DFT results

formula	symmetry	case	observed	method	remark	result
orthorhombic AlZr3Ge2Si3	#43	(310)-oriented surface	-	DFT-r2SCAN	-	E_surf 1.35 J/m²
Tm3YS6	R3	-	-	DFT-HSE06	4f levels left out	computed direct gap Eg^dir 3.76 eV; computed Eg (with SOC) 3.42 eV
hexagonal VTa3P4	#194	-	-	DFT-r2SCAN	-	rigidity modulus 128 GPa; tensile modulus 311 GPa
tetragonal Sn2Rh2Na	#127	-	-	DFT-r2SCAN	-	mean atomic volume 18.3 Å^3/atom
orthorhombic Bi2Sr4Se	#55	-	-	DFT-r2SCAN	-	mean atomic volume 39.2 Å^3/atom
Li31Zr16N31	Cm	neutral N vacancy, N-rich	-	DFT-r2SCAN	-	defect formation enthalpy ΔHf 4.20 eV
cubic AgCs	#225	-	-	r²SCAN+rVV10	-	ΔHf 0.24 eV atom⁻¹
rhombohedral MgAl2O4 (magnesium aluminate)	#160	-	MgAl2O4 (Fd-3m): volume 9.45 Å³/atom (diffraction)	DFT-r2SCAN	-	mean atomic volume 9.5 Å^3/atom
YFe2B2	I4/mmm	-	-	DFT-r2SCAN	-	mean atomic volume 11.9 Å^3/atom
monoclinic BeSrI4	#14	-	-	r²SCAN+rVV10	-	mean atomic volume 36.6 Å^3/atom
triclinic ReC12As3N12F32	#1	(10-1)-oriented surface	-	DFT-r2SCAN	-	E_surf 0.04 J/m²
tetragonal BeCaSi2S6	#140	-	-	r²SCAN+rVV10	-	crystal density 2.35 g/cm3; energy relative to competing phases 25 meV/atom; cohesion energy 4.60 eV atom⁻¹
orthorhombic Cu3AgI4	#31	-	-	HSE06 with spin-orbit coupling	-	offset of the lowest direct bandgap above the fundamental bandgap (HSE06 hybrid functional with spin–orbit interaction) 0.00 eV; HSE06 band gap reduction due to spin-orbit coupling 0.23 eV
Nb2B3	Cmcm	(170) surface	-	DFT-r2SCAN	-	E_surf 2.67 J/m²
B2 NiMn	#221	-	-	DFT-r2SCAN	-	absolute DOS spin polarization at EF 40 %
orthorhombic Be4CdTe5	#44	-	-	r²SCAN+rVV10	-	crystal density 5.34 g/cm3; energy relative to competing phases 31 meV/atom; cohesion energy 3.38 eV atom⁻¹
monoclinic Zn3BeCa2P4	#11	(001)-oriented surface	-	the study of adsorption in HSE06+D4 (starting from r²SCAN's structures)	-	CO adsorption energy (HSE06+D4) -0.79 eV
orthorhombic La4O4SeS2	#38	-	-	DFT-HSE06	-	computed direct gap Eg^dir 3.17 eV; computed Eg (with SOC) 3.13 eV
cubic BiO2 (bismuth dioxide)	#216	-	-	DFT-r2SCAN	-	rigidity modulus 57 GPa; tensile modulus 144 GPa
rhombohedral ThBaAs2	#166	(10-14)-oriented surface	-	DFT-r2SCAN	-	E_surf 0.56 J/m²
orthorhombic VO2 (vanadium dioxide)	#61	-	-	DFT-r2SCAN	-	max. atomic moment 0.81 μ_B; magnetization 0.38 T; lowest energy among non-FM spin configurations, referenced to FM 26 meV per magnetic atom
trigonal HfSc2N3	#164	-	-	r²SCAN+rVV10	-	compression modulus 237 GPa
Zn5InGaO8	P2/m	-	-	DFT-r2SCAN	-	mean surface energy of the equilibrium morphology 0.69 J/m²; proportion of the equilibrium particle surface occupied by the dominant facet type 58 %; Wulff shape flatness 2.5; elongation of the crystal's equilibrium form 1; sphericity (Wulff construction) 0.75; formation energy of a 5 nm nanoparticle -1.671 eV atom⁻¹
hexagonal WSe	#176	(13-40)-oriented surface	-	DFT-r2SCAN	-	E_surf 0.05 J/m²